DFT results

PdIr3Sc4 (space group Cmmm) | AM05 | calculated band gap Eg 0.00 eV
L12 Rh3V, +0.8% (111) biaxial strain | CHGNet 0.3.0 (machine-learned potential) | volume 14.0 Å3/atom; vs experimental value: unstrained Rh3V (Pm-3m): volume 13.66 Å³/atom (diffraction)
W (space group I4/mmm) | PBEsol | N(E) within ~0.4 eV of EF 0.783 states/eV per atom
Ir4CoY (space group Cmmm), at 2.5 gigapascals | r2SCAN | cell length a 5.305 Å | b-axis lattice constant 8.684 Å | lattice parameter c 4.217 Å | D_calc 15.67 g/cm^3 | average nearest-neighbor distance 2.574 Å | shortest center-to-vertex distance in the Co coordination polyhedron 2.469 Å
Ni5Ba6O15 (space group R32), +2% (10-10) biaxial strain | PBEsol+DMFT | calculated band gap Eg 0.77 eV
Sn2Al5 (space group C2/m) | PBEsol (remark: doubtful) | N(E) within ~0.2 eV of EF 0.461 states/eV per atom
TaMn4Al3 (space group P4/mmm) | AM05 (remark: doubtful: it includes the strain energy of another functional's geometry) | E_form -0.19 eV/atom
C6H6I2N2O (space group P-1) | N12 (remark: doubtful) | electron effective mass m* 3.30 m0
Sn4PbCa (space group Immm) | PET-OMat-S (machine-learned potential) (remark: without LO-TO splitting) | highest Γ-point phonon frequency 169 cm-1
Ti5Ir (space group Cmmm) | HSE06 (remark: doubtful: it includes the strain energy of another functional's geometry) | E_form -0.35 eV/atom
MgIr2O6 (space group Cmmm) | r2SCAN | D_calc 8.679 g/cm^3 | average nearest-neighbor distance 1.944 Å | cell length a 6.360 Å | b-axis lattice constant 6.468 Å | lattice parameter c 9.390 Å
Tl2LiMnH6 (space group P-3m1), at 2 GPa | PBEsol+DMFT | maximum long-time d-shell magnetic moment in the paramagnetic phase 2.099 μ_B | largest unscreened (instantaneous) d-shell local moment 2.490 μ_B
CoMoNb (space group Cm), I4mm ordering | r2SCAN | N(E) within ~0.4 eV of EF 0.893 states/eV per atom
Al5Ni2RhRu2 (space group R-3m) | SevenNet-l3i5 (machine-learned potential) | volume 13.0 Å3/atom
Nb2Pd (space group Fmmm) | PET-OMat-S (machine-learned potential) | volume 17.2 Å3/atom
InK4BrCl4 (space group Cm), +2.4% (001) biaxial strain | PBEsol | volume 32.1 Å3/atom
CuInSn2O6 (space group R3) | PBEsol | volume 12.4 Å3/atom
PdLa4O8 (space group Cmmm) | PBEsol | volume 14.0 Å3/atom
CoMnB2 (space group Pmc21), at 8 gigapascals | PBEsol | volume 7.6 Å3/atom
Cu6AgNi (space group P2/m), at 5 gigapascals | r2SCAN | N(E) within ~0.2 eV of EF 0.340 states/eV per atom
NiPt4Fe5 (space group P4/mmm) | HSEsol | calculated band gap Eg 0.00 eV
VWIn (space group P3m1), on the lattice of VWAl | LDA | N(E) within ~0.2 eV of EF 0.288 states/eV per atom | mean carrier speed at the Fermi energy 4.888 10⁵ m/s
Na2PbGe2Te4 (space group C2/m) | SevenNet-0 (machine-learned potential) | shear modulus (VRH average) 5.53 GPa | E_Hill 15.42 GPa | Hill-averaged Poisson ratio 0.394 | polycrystalline longitudinal elastic wave velocity vl 2.385 km s⁻¹ | vt (polycrystal) 0.999 km s⁻¹ | ΘD (elastic) 108.0 K
marcasite-type FeSe2 (space group Pnnm) | GW (G₀W₀@PBE) | calculated lowest direct band-gap energy E_dir 0.944 eV